Simulation summary

rock-salt EuTe by RPBE => lattice constant a 6.658 Å; vs measured: a = 6.585 Å (rock salt)
otavite (CdCO3) in R-3c by DFT-PBEsol => bulk modulus 103 GPa; vs measured: bulk modulus = 97 GPa
PbHfO3 in Pbam by DFT (LDA) => bulk modulus 147 GPa; vs measured: bulk modulus = 142 GPa (orthorhombic perovskite)
PbO in No. 129 by B3LYP (remark: it relaxed far from the starting structure) => volume 27.5 Å³/atom; vs measured: volume = 19.63 Å³/atom (78 K, diffraction)
2H-SnS2 in P-3m1 by SCAN (remark: without LO-TO splitting) => highest zone-center phonon frequency 343 cm-1; vs measured: highest zone-centre phonon = 339 cm⁻¹ (single crystal, room-temperature far-infrared reflectivity)
CuSiO3·H2O in No. 148 by MS2 => spin moment of Cu 0.72 μB
LiBH4 in No. 62 by r²SCANh => volume 8.6 Å³/atom
Pd2HfIn in Fm-3m by vdW-DF-cx => net magnetic moment 0.00 μB/atom